Simulation summary

| compound | symmetry | case | theory | remark | result | measured |
|---|---|---|---|---|---|---|
| HgGeSb<sub>2</sub> | R-3m | - | LDA | - | E<sub>form</sub> 0.09 eV/atom | - |
| RhNi3Zn4 | P4/mmm | - | PET-OMat-S (machine-learned potential) | - | Hill shear modulus 54.39 GPa; Hill-averaged Young's modulus 146.0 GPa; elastic tensor component C<sub>11</sub> 263.9 GPa; elastic tensor component C<sub>12</sub> 57.15 GPa; elastic tensor component C<sub>13</sub> 140.3 GPa; elastic tensor component C<sub>33</sub> 184.4 GPa | - |
| In<sub>3</sub>Ga<sub>5</sub>As<sub>8</sub> | R3m | - | MS1 | doubtful: the gap is so narrow that the bands may be crossed or inverted | theoretical min. direct gap 0.035 eV | - |
| BaRuAs<sub>2</sub> | R-3m | - | N12 | doubtful | mean carrier speed at the Fermi energy 3.003 10⁵ m/s | - |
| Ga<sub>3</sub>AlAs<sub>3</sub>Sb | Amm2 | - | r2SCAN | - | a-axis length 4.093 Å; lattice parameter b 8.191 Å; c-axis lattice parameter 11.58 Å; density 4.986 g cm⁻³; mean NN distance 2.478 Å | - |
| LiSr<sub>2</sub>AuO<sub>4</sub> | P4/mmm | - | SG4 | - | θ<sub>D</sub> from the mean sound velocity 377.8 K | - |
| HfPtRhIn | F-43m | - | PBEsol | - | E<sub>form</sub> -0.77 eV/atom | - |
| Sc<sub>3</sub>AgAl<sub>2</sub> | P4/mmm | - | HSE06 | - | elastic tensor component C<sub>44</sub> 78.46 GPa; Poisson's ratio (Voigt–Reuss–Hill average) 0.284; v<sub>L</sub> (polycrystal) 5.713 km s⁻¹; S-wave velocity of the polycrystalline material 3.135 km s⁻¹; θ<sub>D</sub> from the mean sound velocity 385.6 K | - |
| AlGa<sub>3</sub>Sb<sub>2</sub>Bi<sub>2</sub> | Fmm2 | - | HSE06 | - | cell volume per atom 30.5 Å3/atom | - |
| Tl2MoO2S2 | C2/c | on the lattice of K2MoO2S2 | PBEsol | - | theoretical energy band gap 1.74 eV | - |
| In<sub>2</sub>AlGaS<sub>2</sub>Te<sub>2</sub> | Pm | - | LDA | doubtful: it includes the strain energy of another functional's geometry | E<sub>form</sub> -0.41 eV/atom | - |
| Ta<sub>3</sub>Ru | Fm-3m | - | rev-vdW-DF2 | - | cell volume per atom 16.6 Å3/atom | - |
| YPt3P | P4mm | -3% biaxial strain in the (001) plane | r2SCAN | - | DOS near E<sub>F</sub> (about ±0.2 eV) 0.355 states/eV per atom; E<sub>strain</sub> 31.57 meV/atom; avg. in-plane stress (+ = tension) -10.42 GPa | - |
| NbCo<sub>4</sub>Ga | F-43m | - | r2SCAN | - | DOS near E<sub>F</sub> (about ±0.2 eV) 1.078 states/eV per atom; Hill shear modulus 91.07 GPa; Hill-averaged Young's modulus 242.6 GPa; elastic tensor component C<sub>11</sub> 341.1 GPa; elastic tensor component C<sub>12</sub> 189.9 GPa; elastic tensor component C<sub>44</sub> 103.1 GPa | - |
| CaNi<sub>2</sub>LiZn<sub>2</sub> | P-3m1 | - | MACE-MPA-0 (machine-learned potential) | - | elastic tensor component C<sub>44</sub> 20.79 GPa; Poisson's ratio (Voigt–Reuss–Hill average) 0.314; v<sub>L</sub> (polycrystal) 4.089 km s⁻¹; S-wave velocity of the polycrystalline material 2.128 km s⁻¹; θ<sub>D</sub> from the mean sound velocity 277.2 K | - |
| RaPbSeO<sub>6</sub> | P312 | with the lattice vectors of RaPbTeO<sub>6</sub> | LDA | - | theoretical min. direct gap 1.054 eV | - |
| K2HgSnSe4 | I-42m | at 2 GPa | r2SCAN | - | a-axis length 7.892 Å; c-axis lattice parameter 6.934 Å; density 5.486 g cm⁻³; mean NN distance 2.760 Å; minimum first-shell distance around Se 2.545 Å; first-shell Se bond distance (max.) 2.711 Å | K2HgSnSe4 (tetragonal) at ambient pressure: density = 5.237 g/cm³ (203 K, X-ray density); K2HgSnSe4 (I-42m) at ambient pressure: a = 8.068, c = 6.95 Å (diffraction) |
| CaPdH<sub>6</sub> | R-3m | - | HSE06 | - | theoretical energy band gap 2.22 eV | - |
| AuAsSe | Cm | - | LDA | - | cell volume per atom 19.9 Å3/atom | - |
| Mg<sub>2</sub>CdHg<sub>4</sub>Te<sub>7</sub> | R3m | - | PET-OMat-S+D3(BJ) (machine-learned potential) | - | cell volume per atom 34.5 Å3/atom | - |
| MgZrIrCo | F-43m | - | LDA | - | cell volume per atom 14.9 Å3/atom | - |
| Hf2NbSe2Te4 | P3m1 | +0.5% uniaxial strain along [11-20] | rVV10 | without LO-TO splitting | highest Γ-point phonon frequency 231 1/cm | - |
| HfTiNi<sub>2</sub>W<sub>2</sub> | Imm2 | - | r2SCAN | - | cell volume per atom 15.3 Å3/atom | - |
| ZrPt<sub>3</sub>Si<sub>2</sub> | P6/mmm | - | HISS | - | wavenumber of the lowest-lying optical phonon at the Brillouin zone centre (negative if imaginary) -83.87 1/cm | - |
| titanium trialuminide | Fmmm | - | HSEsol | - | cell volume per atom 15.4 Å3/atom | - |
| 4H-zinc(II) sulfide | - | -2.4% uniaxial strain parallel to [11-20] | r2SCAN | - | E<sub>strain</sub> 3.543 meV/atom; uniaxial stress (+ tensile, − compressive) -2.430 GPa | - |
| V2MoCr | Immm | - | r2SCAN | - | a-axis length 4.209 Å; lattice parameter b 4.223 Å; c-axis lattice parameter 5.962 Å; density 7.832 g cm⁻³; mean NN distance 2.578 Å; average nearest-neighbor distance around Cr (CN = 8) 2.581 Å | - |
| Pb<sub>5</sub>Se<sub>4</sub>Te | C2/m | +1.5% uniaxial strain parallel to [001] | HSE06 | - | theoretical energy band gap 0.75 eV | - |
| Hg<sub>2</sub>AsI<sub>2</sub> | P-1 | at a pressure of 2 GPa | rVV10 | - | cell volume per atom 31.6 Å3/atom | - |
| Ba<sub>2</sub>SrMg<sub>6</sub>N<sub>6</sub> | P-31m | - | HSE06 | - | theoretical energy band gap 2.29 eV | - |
| PtPdSe<sub>4</sub> | P2<sub>1</sub>/c | - | r2SCAN+rVV10 | - | E<sub>form</sub> -0.31 eV/atom | - |
| TiV<sub>3</sub>In<sub>2</sub>C<sub>2</sub> | P3m1 | - | r2SCAN | - | DOS near E<sub>F</sub> (about ±0.2 eV) 0.608 states/eV per atom | - |